First-principles data

HSE06 predicts that Ga2Al2AsSb3 (Cm) has a computed direct gap Eg,dir of 1.063 eV and an orientationally averaged effective hole mass (harmonic average) of 0.161 m_0.

LDA predicts that InHgBi2P2 (Pm) (on the lattice of InHgBi2As2) has an electronic density of states near the Fermi level (within about 0.2 eV) of 0.440 states/eV per atom.

HSE06 predicts that CsRbCaCl2Br2 (No. 107) has a computed energy gap of 5.8 eV.

LDA predicts that CaCo2Si2 (No. 139) (biaxial ε∥ = -2.4%, (001) plane) has an average volume per atom of 14 Å3/atom.

r2SCAN predicts that ordered In0.5Al0.5As0.75Sb0.25 (No. 8) has a ΔHf of -0.4 eV per atom.

r2SCAN predicts that BaCdMgTe3 (No. 63) has a min. optical phonon freq. at Γ (imag. as negative) of 25.53 cm-1, an orientationally averaged electronic relative permittivity εr,∞ of 7.480 and a mean long-wavelength refractive index of 2.735.

PBEsol predicts that BaMgAs2 (P-6m2) (remark: without LO-TO splitting) has an ω_max(Γ) of 239 cm-1.

MGGAC predicts that 3R-molybdenum(IV) telluride (external pressure of 3 GPa) has a computed direct gap Eg,dir of 1.218 eV. Experiment gives MoTe2 (P63/mmc) at ambient pressure a smallest direct gap of 1.06 eV (spectroscopic ellipsometry).

LDA predicts that TlVF6 (R-3m) has a ΔHf of -2.9 eV per atom.

GAM gives Be2GeTiP4 (I-4) a ΔHf of 0.1 eV per atom.

PET-OMAD-S (machine-learned potential) predicts that W2Mo4RuCu (No. 47) (remark: without LO-TO splitting) has an ω_max(Γ) of 266 cm-1.

PBEsol gives Pb3W2N6 (No. 139) a crystal density of 10.72 g/cm^3, a mean distance to the closest neighbouring atom of 2.138 Å, a unit cell dimension a of 3.932 Å, a c-axis lattice parameter of 21.50 Å and an average distance from the Pb site to the atoms in its nearest-neighbour shell of 2.701 Å.

MACE-MPA-0 (machine-learned potential) gives BaSm2O3 (No. 164) (keeping the BaLa2O3 lattice) (remark: without LO-TO splitting) an ω_max(Γ) of 261 cm-1.

PBEsol gives La2CuAl (No. 25) a VRH Poisson's ratio of 0.278, a longitudinal wave velocity of the polycrystalline aggregate of 3.680 km/s, a transverse sound velocity vt of the polycrystalline aggregate of 2.039 km/s and a Debye temperature (elastic) of 235.7 K.

r2SCAN predicts that potassium azide (No. 123) has an average volume per atom of 17 Å3/atom. When KN3 (I4/mcm) is measured, the volume is 16.62 Å³/atom (diffraction).

r²SCAN+rVV10 predicts that AlSiTe3 (No. 12) (+1.5% (001) biaxial strain, out-of-plane dimension fixed) has a mean distance to the closest neighbouring atom of 2.545 Å, a minimum first-shell distance around Al of 2.852 Å and a distance from Al to its farthest first-shell neighbor of 2.865 Å.

MEAM (force field) predicts that wurtzite aluminium nitride ([0001], [11-20] shear strain component = +2.25%) has an E_strain of 1.134 meV/atom and a shear stress of 1.542 GPa.

r2SCAN predicts that NiAgIn4 (No. 123) has an electronic density of states near the Fermi level (within about 0.2 eV) of 0.361 states/eV per atom.

r2SCAN predicts that Ti6IrBi (No. 200) (+1.5% (001) biaxial strain, out-of-plane dimension fixed) has a computed energy gap of 0.0 eV.

AM05 gives ordered NaAgCl1.5Br0.5 (No. 123) an orientationally averaged effective hole mass (harmonic average) of 0.569 m_0, a highest Γ-point phonon frequency of the simulation cell of 202.7 cm-1 and an enthalpy of mixing ΔH_mix from the Pm-3m end members Na4Cl3Br and Ag4Cl3Br of 10.07 meV/atom.

PBEsol gives Mg2CdZn2O5 (Imm2) an average volume per atom of 13 Å3/atom.

HSE06 predicts that CaHfGeO5 (No. 15) (biaxial ε∥ = +2%, (001) plane) has a computed energy gap of 5.5 eV.

M06-2X predicts that TaPtAl (No. 216) (under uniaxial strain of -1.2% in the [110] direction) has a computed direct gap Eg,dir of 3.434 eV.

HSE06 gives MgSbSe2I (No. 12) (uniaxial ε_[100] = +1.6%, ε⊥ = 0) a computed direct gap Eg,dir of 1.924 eV.

r²SCAN+D3(BJ) gives Ga3Al3TeSe2S3 (No. 157) an average volume per atom of 24 Å3/atom.

PBEsol gives KAuS2 (P4/mbm) a bulk modulus K of 27 GPa.

HSE06 predicts that Cd5HgSe4Te2 (P3m1) has an average electron effective mass of 0.08 m_0.

r²SCAN+D3(BJ) predicts that carbonyl sulphide (No. 160) (external pressure of 1.5 GPa) has an average volume per atom of 18 Å3/atom.

r²SCAN+SOC gives K2CdGeS4 (I-4) an orientationally averaged effective hole mass (harmonic average) of 1.002 m_0.

PBEsol predicts that EuFeCoP2 (I-4m2) has an average volume per atom of 15 Å3/atom.

Stillinger-Weber (force field) predicts that CdZn6S7 (R3m) (+1.8% shear strain between [11-20] and [0001]) has an E_strain of 0.493 meV/atom and a shear stress of 0.430 GPa.

PBEsol predicts that LiCuAl2Se4 (I-4) has an orientationally averaged effective hole mass (harmonic average) of 0.581 m_0, a Voigt–Reuss–Hill shear modulus of 22.69 GPa, an E_Hill of 59.83 GPa, an elastic constant C11 of 73.80 GPa and an elastic constant C12 of 42.98 GPa.